| compound | symmetry | theory | result | experiment |
|---|---|---|---|---|
| intermetallic Sr2Pt2In | No. 71 | DFT-r2SCAN | mean atomic volume 25.2 Å3/atom | Sr2Pt2In (C2/c): volume = 24.86 Å³/atom (diffraction) |
| Cd3Sc2Si3O12 | Ia-3d | DFT-r2SCAN | ΔEf -2.75 eV per atom | - |
| Y3UOs4 | Im-3m | DFT-PBE | total magnetic moment per atom 0.00 μ_B/atom | - |
| Mo6ThAs2S6 | No. 148 | DFT-r2SCAN | ΔEf -0.81 eV per atom | - |